Simulation summary

Crystal & Symmetry & Case & Theory & Remark & Result & experimental value \\
\hline
orthorhombic vanadia & Pmmn, No. 59 & - & HSE06 & relaxed again to a c axis 14% longer than its try's & Heyd–Scuseria–Ernzerhof (HSE06) bulk modulus B 42 GPa; modulus of rigidity from HSE06 24 GPa; modulus of elasticity (HSE06) 61 GPa & bulk modulus 50 GPa \\
NiPd2F6 & P2_1/c, No. 14 & - & r2SCAN+U & - & volume 12.9 Å^3/atom & - \\
Ti3MoMn6Al2 & P3m1, No. 156 & (11-21) facet & r²SCAN & - & E_surf 2.10 J/m^2 & - \\
LiSc2VN4 & C2/m, No. 12 & treated as non-magnetic & r²SCAN & - & crystal density 3.66 g/cm³; atomization energy per atom 5.60 eV per atom & - \\
Ca2Ga(CN2)2N & Cmc21 & - & r²SCAN & - & ΔH_f -0.89 eV per atom & - \\
KNiAl2(PO4)3·2H2O & C2/c & - & r2SCAN+U & the magnetic order is undecided & magnetic moment per atom 0.08 Bohr magnetons per atom & - \\
Na15CaIn4O9F11 & Pm, No. 6 & - & r²SCAN & - & calculated band-gap energy 0.83 eV & - \\
In3WO6 & R-3, No. 148 & - & r²SCAN & - & crystal density 5.95 g/cm³; decomposition energy (negative if stable) 103 meV/atom; atomization energy per atom 4.99 eV per atom & - \\
ScRh3O6 & R-3, No. 148 & - & r²SCAN & - & volume 10.8 Å^3/atom & - \\
VAsO4 & Pnma, No. 62 & - & r2SCAN+U & - & magnetic moment per atom 0.00 Bohr magnetons per atom & - \\
Ba3SnO & Cmcm, No. 63 & - & r²SCAN & - & volume 33.3 Å^3/atom & Ba3SnO (Pm-3m): volume 32.34 Å³/atom (diffraction) \\
Li2HgCdBi2 & P2_1/m, No. 11 & - & r2SCAN+D4 & - & elastic shear modulus 14 GPa; Young's modulus 35 GPa & - \\